DFT results

Zn2HgSSe2(100) (No. 119), 8.0 Å film by DFT-PBEsol → electron affinity 4.3 eV
CsMgTlCl6 (cesium magnesium thallium chloride) (No. 149), S substituting for Cl, 1 in 18 by r2SCAN+D3(BJ)-ATM → net spin magnetisation per cell 1 μB, largest atomic spin magnetic moment 0.728 μB
Ru3PtNi3Ge4 (ruthenium platinum nickel germanide) (No. 156), neutral Ge vacancy defect (8-fold site), 33-atom cell by BEEF-vdW → mean density of states in a window of roughly ±0.4 eV centred on E_F 0.796 states/eV per atom
intermetallic HfZrCr4 (No. 216), vanadium substituting for Cr, 1 in 16 by DFT (LDA) → energy of substitution 0.1 eV
ScBr2I (No. 12) by HSE06+D3(BJ) → calculated maximum gap around the Fermi energy 3.417 eV, calculated occupied-unoccupied gap 3.417 eV
Ba2WInO6 (Fm-3m), La substituting for Ba, 1 in 8 by DFT-r2SCAN → lattice parameter a 8.248 Å, average distance from the dopant site to its 12 nearest neighbors 2.819 Å, volume change per atom -0.524 %
anti-CdCl2-type Y2C(11-20), 10.7 Å film by DFT (LDA) → WF 2.9 eV; vs observed: Y2C (R-3m): work function 2.9 eV (polycrystal, photoelectron spectroscopy)
intermetallic YAg2Al(110) (No. 225), 11.9 Å film by DFT-r2SCAN → nearest-neighbor distance averaged over all atoms 2.863 Å, distance between the top and bottom atomic planes of the slab 9.981 Å, shortest interatomic distance 2.776 Å
Nb3Ga2C (niobium gallium carbide) (No. 213), (001)-oriented surface, 8.8 Å film by PET-OMAD-S (machine-learned potential) → surface formation energy 2.5 J m-2
MgAl2Te4 (magnesium aluminum telluride) (No. 5) by DFT-HSE06 → calculated band gap 3.0 eV
Ga4PAs2Sb (No. 38), neutral P vacancy defect, 32-atom cell, from the pure elements by r2SCAN-L (remark: doubtful: it includes the strain energy of another functional's geometry) → ΔE_f 3.4 eV
IrAl3 (P63/mmc), Ta substituting for Ir, 5.56% Ta by DFT-PBEsol → mean density of states in a window of roughly ±0.4 eV centred on E_F 0.220 states/eV per atom
Ga5PAs3Sb (No. 8) by HISS+SOC → m_e* 0.08 m0
intermetallic VFeCoGa (No. 216), neutral Ga vacancy defect, 32-atom cell by DFT-r2SCAN (remark: doubtful) → avg. 1NN radial relaxation around the defect (+ outward, − inward) -0.145 Å, displacement d_max of the most displaced host atom 0.304 Å
In6TeS3Se2 (P3m1), O substituting for S (site 2 of 3), 1 in 9 by vdW-DF2 (remark: doubtful: it includes the strain energy of another functional's geometry) → energy of substitution -0.8 eV
CeY3S6 (cerium yttrium sulfide) (No. 11), (010)-oriented surface, 5.9 Å film by DFT-HSE06 → largest atomic spin magnetic moment 0.980 μB
La6Ge3I5 (No. 2), Cl substituting for I (site 2 of 3), 1 in 10 by PET-MAD-S 1.6 (machine-learned potential) → energy of substitution -0.9 eV
YPtAg (Cmcm), (010) surface, 9.5 Å film by BEEF-vdW → WF 2.9 eV
PtTe2 (P-3m1), Fe substituting for Pt, 1 in 9 by DFT-r2SCAN → lattice parameter a 4.024 Å, c-axis lattice parameter 5.506 Å, average distance from the dopant site to its 6 nearest neighbors 2.571 Å, volume change per atom -1.542 %
Ta2W4Mo (Cm), (010) surface, 9.0 Å film by DFT-PBEsol → WF 4.7 eV
intermetallic Fe6Co5Ni (No. 164) by DFT (LDA) → net magnetic moment μ 2.1 μB per atom
NbRu5Si4 (niobium ruthenium silicide) (No. 123) by DFT-PBEsol → formation energy -0.6 eV/atom
intermetallic Fe5Co3(100) (No. 139), 4.0 Å film by WC (remark: doubtful) → spin polarization around the Fermi energy -56.06 %
SnKFBr2 (No. 11), neutral Br vacancy defect (5-fold site), 30-atom cell, from the pure elements by rVV10 → ΔE_f 3.1 eV